Compound, Space group, Theory, Result, experiment
strontium magnesium molybdate, I4/m, PBE, total magnetic moment per atom 0.00 μ_B/atom, -
IrTaSi, F-43m, r2SCAN+rVV10, volume per atom 17.2 Å3/atom, IrTaSi (Pnma): volume = 14.64 Å³/atom (diffraction)